DFT results

Pt₃Ir in P4/mmm was studied in r2SCAN, where its phonon-limited basal-plane resistivity at room temperature equals 12.01 micro-ohm cm, its phonon-limited resistivity along the c axis at room temperature equals 15.72 micro-ohm cm, its total EPC strength λ equals 0.605 and its electron mean free path λ (300 K) equals 4.415 nm.

CuRuCoTi in F4̄3m was studied in HSE06, where its mean atomic volume equals 13.4 A^3/atom.

Within PET-MAD-S 1.6 (machine-learned potential), MoWTa₄ in P4/mmm is found to have a bulk modulus K of 165 GPa.

Within PET-MAD-S 1.6 (machine-learned potential), K₂HSCl in P2₁/m is found to have a bulk modulus K of 17 GPa.

Within r2SCAN, Zn₅Sr in P6/mmm is found to have a mean atomic volume of 18.2 A^3/atom. Measurements on Zn5Sr (Pnma) find a volume of 19.59 Å³/atom (diffraction).

Zn₂Mg₃S₅ in C2/m was studied in HSE06, where its computed smallest direct gap equals 2.421 eV.

FePt4 in I4/m was studied in HSE06, where its aggregate shear-wave velocity V_S equals 1.849 km/s and its Debye temperature (elastic) equals 252.5 K.

MgPb3S4 in C2/m was studied in PBEsol, where its lowest zone-center optical phonon frequency (negative if imaginary) equals 50.52 cm⁻¹.